Experimentally, WS2 (P63/mmc) has a band gap of 1.4 eV (indirect, bulk). WS2 in P63/mmc was studied in hybrid DFT (HSE06), where its computed energy band gap equals 1.44 eV.
Cs2Cd2Cl3Br3 in P-6m2 was studied in LAK, where its computed energy band gap equals 3.89 eV.
Within revPBE, rock-salt ScN (110) (6.3 Å thick film) is found to have an ionization potential (IP) of 2.91 eV.
Experiment gives SiO2 (C2221) a volume of 15.08 Å³/atom (diffraction). Within PET-OMat-S (machine-learned potential), SiO2 in C222_1 is found to have a mean atomic volume of 15.6 Å³/atom.
MnTiSi2 (100) in Pmn2_1 (5.6 Å thick film) was studied in DFT (PBEsol), where its specific surface energy equals 2.07 J/m^2.
Within PET-OMat-S (machine-learned potential), an Al_{Ge} center in MgGeN2 in P3m1 (on 1 of 9 sublattice sites) is found to have a ΔE_sub of -1.54 eV.
Within DFT (LDA), a two-dimensional (2D) nanosheet of Sb2SeTe2 in Pm (layer count 1) (remark: doubtful) is found to have an E_vac − E_CBM of 4.39 eV.
Within DFT (LDA), ordered Mg0.8Cd0.2O (010) in Immm (4.3 Å thick film) is found to have an E_vac − E_CBM of 3.14 eV.
Within PET-MAD-S 1.6 (machine-learned potential), VTa2B6 in R-3m is found to have a polycrystalline shear wave velocity of 4.660 km/s and a ΘD (elastic) of 740.6 K.
Cd substituting for Al (6-fold site) in Pt2Al3 in P-3m1 (1 in 18) was studied in DFT (PBE), where its N(E) within ~0.4 eV of EF equals 0.218 states/eV per atom.
Nb3S4 (0001) in P6_3/m (8.4 Å thick film) was studied in DFT (LDA), where its N(E) within ~0.2 eV of EF equals 0.675 states/eV per atom.
Experimentally, Zr (phase not stated) has a work function of 4.12 eV (Richardson plot, bulk metal, thermionic emission). face-centered cubic Zr (001) (11.2 Å thick film) was studied in DFT (r2SCAN), where its workfunction equals 3.83 eV.
Within DFT (r2SCAN), a neutral V_{Si} center (next to 2 Cd, 5 Os and 5 Si) in Cd3Os4Si3 in C2/m (simulation box of 30 atoms) is found to have an average outward breathing displacement of the defect's nearest neighbours of -0.068 angstrom and a displacement d_max of the most displaced host atom of 0.363 angstrom.
Within DFT (r2SCAN), Ni2PdPtSi2Ge2 in Pm is found to have a mean atomic volume of 14.1 Å³/atom.
Within DFT (r2SCAN), ZrMg (11-20) in R-3m (10.6 Å thick film) is found to have a N(E) within ~0.2 eV of EF of 0.891 states/eV per atom.
Within DFT (LDA), a Te_{Cl} center in SiPCl in P1 (on 1 of 10 sublattice sites) is found to have a computed largest energy gap near the Fermi level of 0.282 eV and a computed energy gap between occupied and unoccupied states of 0.000 eV.